When NiGa2S4 (trigonal layered, P-3m1) is measured, the optical gap is 1.5 eV (single crystal, reflectance with Kramers-Kronig analysis). NiGa<sub>2</sub>S<sub>4</sub> (space group C2/m) was studied in rVV10, where its theoretical E<sub>g</sub> equals 0.20 eV. As measured, unstrained BN (hexagonal, P63/mmc) has a band gap of 5.8 eV (direct). w-BN (space group P6<sub>3</sub>mc) (-1% (11-20) biaxial strain) was studied in DFT-LDA, where its theoretical E<sub>g</sub> equals 4.91 eV. In the lab, unstrained TeO2 (P41212) shows an optical gap of 3.5 eV. α-TeO<sub>2</sub> (-3% (110) biaxial strain) was studied in r2SCAN+D3(BJ), where its theoretical E<sub>g</sub> equals 3.27 eV. Within HSE, ScAuO<sub>2</sub> (space group R-3m) (+2% (0001) biaxial strain) is found to have a theoretical E<sub>g</sub> of 3.10 eV. Within HSE, Ga3AlAs2Sb2 (space group Pmm2) (on the lattice of Ga3AlP2Sb2) is found to have a theoretical E<sub>g</sub> of 0.90 eV. Within HSE03+SOC, Ta<sub>2</sub>W<sub>2</sub>Ru (space group C2/m) is found to have a theoretical E<sub>g</sub> of 0.00 eV. LiBaBi (space group P-6m2) was studied in GW (G0W0@PBE), where its theoretical E<sub>g</sub> equals 0.78 eV. Within HSE, BeZn<sub>3</sub>O<sub>4</sub> (space group I-42m) (at 7.5 GPa) is found to have a theoretical E<sub>g</sub> of 3.51 eV. Within r2SCAN+D3(BJ), BeSnPAs (space group I2<sub>1</sub>2<sub>1</sub>2<sub>1</sub>) is found to have a theoretical E<sub>g</sub> of 0.99 eV. ordered Ga<sub>2</sub>Se<sub>0.5</sub>Te<sub>2.5</sub> (space group R-3m) (using the Sb<sub>4</sub>SeTe<sub>5</sub> cell parameters) was studied in rVV10, where its theoretical E<sub>g</sub> equals 0.00 eV. WRu<sub>3</sub>Si<sub>2</sub> (space group P4/mmm) was studied in HSE, where its theoretical E<sub>g</sub> equals 0.00 eV. PdAg2Sn4 (space group R-3m) was studied in r2SCAN+rVV10, where its theoretical E<sub>g</sub> equals 0.00 eV. PbGe<sub>2</sub>Te<sub>3</sub> (space group Cm) was studied in HSE, where its theoretical E<sub>g</sub> equals 0.88 eV. K6OPo2 (space group P-3m1) was studied in DD-r2SCANH, where its theoretical E<sub>g</sub> equals 2.93 eV. cubic antiperovskite Ba<sub>3</sub>SnO was studied in PBE0, where its theoretical E<sub>g</sub> equals 0.52 eV. Within HSE06+D3(BJ), InGaTe<sub>3</sub> (space group Cmc2<sub>1</sub>) (+4.5% [100] uniaxial strain, lateral dimensions fixed) is found to have a theoretical E<sub>g</sub> of 0.83 eV.